Calculated properties

Crystal	Space group	System	experiment	Functional	Remark	Result
triclinic Ta₅W	P1̄, no. 2	-	-	r2SCAN	-	density of states N(E) averaged over approximately E_F ± 0.4 eV 1.078 states/eV per atom; maximum phonon frequency at Γ (simulation cell) 175.9 cm-1
monoclinic La₃Y₃Bi₃Te₂Se	Cm, no. 8	-	-	LDA	-	density of states N(E) averaged over approximately E_F ± 0.4 eV 0.505 states/eV per atom
orthorhombic Hf₂NbRh₆Zn₃	Immm, no. 71	-1.5% strain applied along the [010] axis	-	PBEsol	-	density of states N(E) averaged over approximately E_F ± 0.4 eV 0.447 states/eV per atom; energy difference ΔE with respect to the unstrained lattice 0.916 meV atom⁻¹; stress along the uniaxial loading direction (positive for tension) -1.494 GPa
hexagonal ZrO	-	-	-	r²SCAN-L	-	density of states N(E) averaged over approximately E_F ± 0.4 eV 0.067 states/eV per atom
In5N2PSbAs	Cm	-	-	WC	-	density of states N(E) averaged over approximately E_F ± 0.4 eV 0.123 states/eV per atom
monoclinic ordered Ca₀.₅Sr₀.₅Au₂	C2/m, no. 12	-	-	PBEsol	-	density of states N(E) averaged over approximately E_F ± 0.4 eV 0.332 states/eV per atom; maximum phonon frequency at Γ (simulation cell) 183.1 cm-1
rhombohedral Hg₇Se₄Te₃	R3m, no. 160	-	-	SCAN+rVV10	doubtful	density of states N(E) averaged over approximately E_F ± 0.4 eV 0.439 states/eV per atom
trigonal Sn₂GeSi₉	P3m1, no. 156	under uniaxial strain of +2.4% in the [0001] direction, other dimensions fixed	-	r2SCAN	-	density of states N(E) averaged over approximately E_F ± 0.4 eV 0.114 states/eV per atom; energy difference ΔE with respect to the unstrained lattice 7.454 meV atom⁻¹; stress along the uniaxial loading direction (positive for tension) 4.275 GPa
orthorhombic WRhO₄	Cmmm, no. 65	with the lattice vectors of WCrO₄	-	r2SCAN	-	density of states N(E) averaged over approximately E_F ± 0.4 eV 0.189 states/eV per atom; maximum phonon frequency at Γ (simulation cell) 828.9 cm-1
TiNbSi4	P-1	-	-	WC	-	density of states N(E) averaged over approximately E_F ± 0.4 eV 0.433 states/eV per atom
monoclinic NiPt	C2/m, no. 12	-	Ni0.5Pt0.5 (alloy, Fm-3m): ordered moment 0.28 μB (for Ni, magnetic diffuse neutron scattering)	AM05	-	density of states N(E) averaged over approximately E_F ± 0.4 eV 1.475 states/eV per atom; electron spin polarization in an energy window around E_F -54.01 %; largest atomic spin magnetic moment 0.795 Bohr magnetons
Ti6Zn2AlIn3	I4mm	-	-	r²SCAN+D3(BJ)+SOC	-	density of states N(E) averaged over approximately E_F ± 0.4 eV 0.816 states/eV per atom
cubic ordered Si₀.₅Sn₀.₅	I2₁3, no. 199	-	-	WC	-	density of states N(E) averaged over approximately E_F ± 0.4 eV 0.386 states/eV per atom
monoclinic Mg₆Ga₃Si₂Ge	C2, no. 5	-	-	LDA	-	density of states N(E) averaged over approximately E_F ± 0.4 eV 0.221 states/eV per atom
CuAl2-type Ta₂Ni	-	-	-	optB86b-vdW	-	density of states N(E) averaged over approximately E_F ± 0.4 eV 0.932 states/eV per atom
cubic Pt₄Mg₃In₅	P4̄3m, no. 215	-	-	WC	doubtful	density of states N(E) averaged over approximately E_F ± 0.4 eV 0.434 states/eV per atom
monoclinic LaYSc₂Au₄Al₄	C2/m, no. 12	-	-	r2SCAN	-	density of states N(E) averaged over approximately E_F ± 0.4 eV 0.468 states/eV per atom
tetragonal BaInN	P4/nmm, no. 129	-	-	AM05	-	density of states N(E) averaged over approximately E_F ± 0.4 eV 0.230 states/eV per atom
monoclinic ordered Ba₀.₅Ca₀.₅As₆	Pm, no. 6	-	-	PBEsol	-	density of states N(E) averaged over approximately E_F ± 0.4 eV 0.362 states/eV per atom; G_VRH 6.79 GPa; Hill Young's modulus E_H 19.26 GPa; Voigt-Reuss-Hill Poisson ratio ν_VRH 0.419; polycrystalline P-wave velocity 2.980 km s⁻¹; polycrystalline transverse sound velocity 1.115 km s⁻¹
tetragonal Sn₂PbSi	I4̄2d, no. 122	-	-	PBEsol	-	density of states N(E) averaged over approximately E_F ± 0.4 eV 0.127 states/eV per atom; G_VRH 22.70 GPa; Hill Young's modulus E_H 58.32 GPa; elastic stiffness c11 66.64 GPa; elastic stiffness c12 33.58 GPa; elastic stiffness c13 34.76 GPa
hexagonal TaPbSe₂	P6̄m2, no. 187	-	-	HSE06	-	density of states N(E) averaged over approximately E_F ± 0.4 eV 0.348 states/eV per atom; maximum phonon frequency at Γ (simulation cell) 284.0 cm-1
orthorhombic TiSe₂	Pbcn, no. 60	biaxially strained by -2.4% in the (001) plane, cell otherwise fixed	-	rev-vdW-DF2	doubtful	density of states N(E) averaged over approximately E_F ± 0.4 eV 0.417 states/eV per atom
rhombohedral Fe₃Mo₃Ge₂	R32, no. 155	-	-	PBEsol	doubtful: two programs disagree under PBEsol	density of states N(E) averaged over approximately E_F ± 0.4 eV 0.963 states/eV per atom; mixing enthalpy with respect to Pm3̄n Fe₃Ge and Pm3̄n Mo₃Ge 154.1 meV atom⁻¹
rock salt InSe	Fm3̄m, no. 225	-	-	PBEsol	-	density of states N(E) averaged over approximately E_F ± 0.4 eV 0.470 states/eV per atom